Simulation summary

## hieratite (K2SiF6), uniaxial strain ε = -1.5% along [111]
DFT (PBEsol) results
remark: without LO-TO splitting
highest zone-center phonon: 718 cm-1
measured: unstrained K2SiF6 (Fm-3m): highest zone-centre phonon = 740 cm⁻¹ (powder, infrared absorption in Nujol mull)

## ZrTiVN (space group P-6m2, no. 187), -3% isotropic strain within the (0001) plane
vdW-DF2 results
volume: 14.6 Å³/atom